Within r2SCAN+rVV10 with HSE06 band edges, Pm-3m ZrRu(110) on Fm-3m BaS(100), fit 2 (remark: this method failed a lab check: a barrier's change between two metals on one substrate) is found to have a ΦBn of 0.0595 eV and a ΦBp of 3.01 eV. Within r2SCAN+rVV10, cubic Ga₂HgO₄ in Fd3̄m, #227 is found to have an enthalpy of formation of -1.62 eV per atom. Within r2SCAN+rVV10, the YGa₂(101̄1)/YScO₃(001) interface (remark: this method failed a lab check: work of separation) is found to have a work per unit area to separate the interface into two free surfaces of 1.43 J/m^2. Within r²SCAN, the Pt/SiGe(001) interface is found to have an interface energy E_int of -4.13 J/m^2. SiH on SnS2 was studied in r2SCAN+rVV10 with HSE06 band edges (remark: unreliable, as it has next to no gap), where its conduction band offset of SiH with respect to SnS₂ equals 2.28 eV. Within r2SCAN+rVV10, the RuB₂(110)/CdF₂(111) interface is found to have a shortest interatomic distance across the interface of 1.44 Å and a potential step due to the interface dipole of 0.230 eV. Within r2SCAN+rVV10 with HSE06 band edges, the SrMg₂N₂(101̄1)/YN(100) interface is found to have a valence band offset of SrMg₂N₂ with respect to YN of 0.121 eV and a conduction band offset of SrMg₂N₂ with respect to YN of 2.00 eV. Within HSE06 with spin–orbit coupling, the ZnO–MgZnO (Mg content 37.5%) heterointerface, pseudomorphic on Cd₀.₂₄Zn₀.₇₆O(101̄0) is found to have a conduction band offset of Mg₀.₃₇₅Zn₀.₆₂₅O with respect to ZnO of 0.493 eV, a calculated Eg(ZnO) of 2.32 eV and a calculated Eg(Mg₀.₃₇₅Zn₀.₆₂₅O) of 3.10 eV. the MgAl₂C₂(101̄1)/CdTe(100) interface was studied in r2SCAN+rVV10, where its work per unit area to separate the interface into two free surfaces equals 0.795 J/m^2, its shortest interatomic distance across the interface equals 2.31 Å and its potential step due to the interface dipole equals -0.982 eV. hexagonal Ba₅As₃Br in P6₃/mcm, #193 was studied in r2SCAN+rVV10, where its enthalpy of formation equals -1.57 eV per atom. P63/mmc MnAs(10-10) on P63/mmc BN(0001) was studied in r2SCAN+rVV10 with HSE06 band edges (remark: this method failed a lab check: a barrier's change between two metals on one substrate), where its ΦBn equals 3.68 eV and its ΦBp equals 1.84 eV. Within HSE06 with spin–orbit coupling, the AlGaAs (Al content 12.5%)–In₀.₁₂₅Ga₀.₈₇₅As₀.₆₈₇₅Sb₀.₃₁₂₅ heterointerface, pseudomorphic on GaAs(001) is found to have a conduction band offset of In₀.₁₂₅Ga₀.₈₇₅As₀.₆₈₇₅Sb₀.₃₁₂₅ with respect to Al₀.₁₂₅Ga₀.₈₇₅As of -0.101 eV, a valence band offset of Al₀.₁₂₅Ga₀.₈₇₅As with respect to In₀.₁₂₅Ga₀.₈₇₅As₀.₆₈₇₅Sb₀.₃₁₂₅ of -0.593 eV, a calculated Eg(Al₀.₁₂₅Ga₀.₈₇₅As) of 1.44 eV and a calculated Eg(In₀.₁₂₅Ga₀.₈₇₅As₀.₆₈₇₅Sb₀.₃₁₂₅) of 0.745 eV. the PbI₂(0001) [4H polytype]/TiO₂(101) (P4₂/mnm) interface was studied in r2SCAN+rVV10, where its work per unit area to separate the interface into two free surfaces equals 0.212 J/m^2, its shortest interatomic distance across the interface equals 3.26 Å and its potential step due to the interface dipole equals -0.131 eV. the TaC(100)/Ti₃AlC₂(0001) interface, lattice match 2 was studied in r2SCAN+rVV10, where its work per unit area to separate the interface into two free surfaces equals 3.82 J/m^2, its shortest interatomic distance across the interface equals 2.26 Å and its work function difference (TaC minus Ti₃AlC₂) equals -1.14 eV. Within r2SCAN+rVV10 with HSE06 band edges, P63mc AlN(10-10) on P43212 ZnP2(001) is found to have a valence band offset of AlN with respect to ZnP₂ of -1.71 eV and a conduction band offset of AlN with respect to ZnP₂ of 1.81 eV. the hexagonal MoS₂(0001)/GaAs(110) interface was studied in r2SCAN+rVV10 with HSE06 band edges, where its valence band offset of MoS₂ with respect to GaAs equals -0.496 eV and its conduction band offset of MoS₂ with respect to GaAs equals -0.356 eV. cubic AlLu in Pm3̄m, #221 was studied in r²SCAN, where its density equals 7.88 g/cm^3, its decomposition energy (negative if stable) equals 30 meV/atom, its cohesive energy of the solid equals 4.38 eV per atom and its DOS at the Fermi level equals 0.37 per eV per atom. Within r2SCAN+rVV10, Ta(110) on top of rutile-type TiO₂(100) (remark: this method failed a lab check: a work of adhesion's change between two substrates) is found to have a reversible work per unit area to separate the interface into two free surfaces of 2.41 J/m^2, a work of adhesion (capped at twice the metal surface energy) of 2.41 J/m^2 and a wetting angle of 99.0 deg. Within r2SCAN+rVV10, Pmc21 AlGaN2(110) [wurtzite (10-10)] on Imma SiB3(110) is found to have a work per unit area to separate the interface into two free surfaces of 2.79 J/m^2, a shortest interatomic distance across the interface of 1.51 Å and a potential step due to the interface dipole of -0.703 eV. Within r2SCAN+rVV10 with HSE06 band edges, the SrTiO₃(100)/RuSb₂(010) interface, lattice match 2 is found to have a valence band offset of SrTiO₃ with respect to RuSb₂ of -1.71 eV and a conduction band offset of SrTiO₃ with respect to RuSb₂ of 1.10 eV. Within r2SCAN with HSE06 band edges, IrOs on amorphous HfSiO4 (remark: a learned potential made the glass; doubtful) is found to have a ΦBp of 3.73 eV. Within HSE, cinnabar mercuric telluride is found to have a HSE06 conduction-band complexity factor of 1.2, an effective mass m* of electrons along the axis of smallest mass from the HSE06 hybrid functional of 0.19 m0, a largest principal electron effective mass (HSE06) of 0.34 m0, a smallest HSE06 direct gap between the first and second conduction bands near the band edge of 0.93 eV, an assured HSE06 conduction-band complexity factor of 1.1 and an assured electron density-of-states effective mass (HSE06) of 0.29 m0. P63mc AlN(11-20) on C2/c Y2MoO6(010) was studied in r2SCAN+rVV10, where its work per unit area to separate the interface into two free surfaces equals 2.87 J/m^2, its shortest interatomic distance across the interface equals 1.74 Å and its potential step due to the interface dipole equals -0.251 eV. the Ru(0001)/rhombohedral Al₂O₃(0001) interface, lattice match 3 was studied in r2SCAN+rVV10 (remark: this method failed a lab check: work of separation), where its work per unit area to separate the interface into two free surfaces equals 1.29 J/m^2. Within r2SCAN+rVV10, the Ag(111)/tetragonal HfO₂(001) interface is found to have a shortest interatomic distance across the interface of 2.36 Å and a potential step due to the interface dipole of -0.0140 eV. the BaF₂(111)/hexagonal Si₃N₄(101̄0) interface was studied in r2SCAN+rVV10 with HSE06 band edges, where its valence band offset of BaF₂ with respect to Si₃N₄ equals -2.88 eV and its conduction band offset of BaF₂ with respect to Si₃N₄ equals 0.164 eV. Within r²SCAN, τ-boride Al₃Co₂₀B₆ is found to have a highest magnetic moment on any atom of 1.51 μB, a magnetisation μ0M of 0.96 T, a magnitude of the spin polarization at the Fermi level of 41 % and a min(E_non-FM) − EFM of 56 meV per magnetic atom. In the lab, Al3Co20B6 (Fm-3m) shows an ordered moment of 0.6 μB (for Co, thermomagnetic measurement) and a saturation moment per atom of 0.41 μB (Cr23C6 type). tetragonal Rh₂CoFe₄Mn in P4/mmm, #123 was studied in r²SCAN, where its total magnetic moment per atom equals 2.40 Bohr magnetons per atom. I-42d AgInSe2(110) on F-43m CdSe(110) was studied in r2SCAN+rVV10 with HSE06 band edges, where its valence band offset of AgInSe₂ with respect to CdSe equals 0.352 eV and its conduction band offset of AgInSe₂ with respect to CdSe equals -0.155 eV. Within r2SCAN+rVV10 with HSE06 band edges, the Zr₃GeO₈(001)/SiO₂(001) (P4₁2₁2) interface is found to have a valence band offset of Zr₃GeO₈ with respect to SiO₂ of 0.926 eV and a conduction band offset of Zr₃GeO₈ with respect to SiO₂ of -0.914 eV. Within r2SCAN+rVV10, the bcc W(110)/PtSi(011) interface is found to have a work per unit area to separate the interface into two free surfaces of 3.73 J/m^2, a shortest interatomic distance across the interface of 2.41 Å and a work function difference (W minus PtSi) of -0.0485 eV. Within r2SCAN+rVV10, the LiZnN(100)/SrZrN₂(101̄4) interface is found to have a work per unit area to separate the interface into two free surfaces of 1.93 J/m^2, a shortest interatomic distance across the interface of 1.95 Å and a potential step due to the interface dipole of 1.81 eV.